Computed values

As measured, As2O3 (phase not stated) has a band gap of 4.0 eV. We ran r2SCAN on As<sub>2</sub>O<sub>3</sub> (arsenic(III) oxide) (space group P6<sub>3</sub>mc, no. 186) and found that its calculated band gap is 2.05 eV.
When LiRhSe2 (space group R-3m) is calculated with r2SCAN, the volume is 18.3 Å³ per atom.
In the lab, CdS (P63mc) shows a band gap of 2.42 eV (bulk). We ran r²SCAN0 on greenockite (cadmium sulphide) (initially wurtzite) and found that its calculated smallest direct gap is 3.202 eV.
As measured, ZnTe (F-43m) has an electron mass of 0.13 m_e. When ZnTe (zinc telluride) (space group F-43m, no. 216) is calculated with HISS, the mean electron effective mass is 0.13 electron masses.
We ran HSE06 on IrCuLa<sub>2</sub>As<sub>2</sub>O<sub>2</sub> (space group P-4m2, no. 115) ((001)-plane biaxial strain: -4.5%) and found that its density of states within about 0.2 eV of the Fermi level is 0.333 states/eV per atom.
Measurements on FePt (P4/mmm) find a Poisson's ratio of 0.31 (293 K, electromagnetic acoustic resonance). Measurements on FePt (chemically ordered) find an ordered moment of 2.8 μB (for Fe, neutron diffraction). We ran r2SCAN on FePt (space group R-3m, no. 166) and found that its elastic constant C12 is 146.3 GPa, its elastic constant C13 is 141.6 GPa, its elastic constant C33 is 389.4 GPa, its elastic constant C44 is 64.13 GPa, its largest spin moment on one atom is 3.140 μB and its Poisson's ratio (Hill average) is 0.329.
We ran rVV10 on Ni<sub>6</sub>MnTa (space group P4/mmm, no. 123) and found that its elastic constant C13 is 154.3 GPa, its elastic constant C33 is 278.2 GPa, its elastic constant C44 is 126.2 GPa, its largest spin moment on one atom is 3.484 μB, its magnetocrystalline anisotropy (positive for an easy axis) is -0.004 meV/atom and its magnetocrystalline anisotropy per volume (positive for an easy axis) is -0.048 MJ/m³.
We ran r2SCAN on Co<sub>5</sub>Ru (space group P-62m, no. 189) and found that its density is 9.645 g/cm³, its mean distance to the nearest neighbour is 2.499 Å, its lattice constant a is 4.368 Å, its lattice constant c is 4.122 Å and its mean distance from the Ru site to its 12 nearest neighbours is 2.536 Å.